DFT results

## BiKSeTe in R3m, rhombohedral, (11-20) facet, 8.7 Å slab
GAM results
calculated minimum direct band gap: 1.522 eV

## MgZrTiO5 in C2/m, (001) surface, 10.2 Å film
HSE06 hybrid DFT results
calculated minimum direct band gap: 3.742 eV

## Zr2Sn3Se10 in C2/m, sheet, 2 layers
HSE06+D3 results
calculated minimum direct band gap: 1.607 eV

## magnesium nickel oxide MgNiO3 in Pnma, orthorhombic, (100) facet, 5.1 Å slab
HSE06 hybrid DFT results
calculated minimum direct band gap: 1.573 eV

## CuBSSe in Cc, monoclinic
HSE06 hybrid DFT results
calculated minimum direct band gap: 2.372 eV

## platinum oxide Pt3O4 in Pm-3n, cubic, (111) facet, 4.8 Å slab
HSE06 hybrid DFT results
remark: doubtful
calculated minimum direct band gap: 0.350 eV

## magnesium zinc telluride MgZn2Te3 in I-4m2, tetragonal, (100) facet, 10.9 Å slab
HSE06 hybrid DFT results
calculated minimum direct band gap: 2.699 eV

## KPF6 in R-3, rhombohedral, (11-20) facet, 11.0 Å slab
DFT (PBEsol) results
calculated minimum direct band gap: 7.258 eV

## ordered In0.5Ga0.5P0.5As0.5 in Pmm2, orthorhombic, (010) facet, 6.1 Å slab
r2SCAN meta-GGA results
calculated minimum direct band gap: 1.027 eV

## GeSe in R-3m, rhombohedral, ultrathin sheet, 3 ML
HSE06 hybrid DFT results
calculated minimum direct band gap: 1.120 eV
hole conductivity effective mass (directional harmonic mean): 0.276 m₀
measured: GeSe (Pnma): smallest direct gap 1.52 eV (nanostructure, 4 layers, diffuse reflectance)

## Ge2STe in P21/m
HSEsol+SOC results
calculated minimum direct band gap: 1.106 eV

## Cs2HgF6 in Fm-3m, (110) surface, 6.4 Å film
HSE06 hybrid DFT results
remark: doubtful
calculated minimum direct band gap: 0.659 eV

## GaBaGeH in P3m1, trigonal, (11-20) facet, 10.8 Å slab
HSE06 hybrid DFT results
calculated minimum direct band gap: 1.238 eV

## PbInClI2 in Cmcm, orthorhombic, ultrathin sheet, 2 ML
N12-SX results
calculated minimum direct band gap: 3.220 eV

## ordered In0.5Al0.5N in Pna21, orthorhombic
HSE12s results
calculated minimum direct band gap: 2.975 eV
measured: In0.5Al0.5N (alloy, wurtzite, P63mc): optical gap 2.56 eV (film, sputtered on sapphire, degenerate n-type 10^20-10^21 cm-3, Burstein-Moss shifted)

## MgSnO3 in R3c
DFT-LDA results
calculated minimum direct band gap: 2.554 eV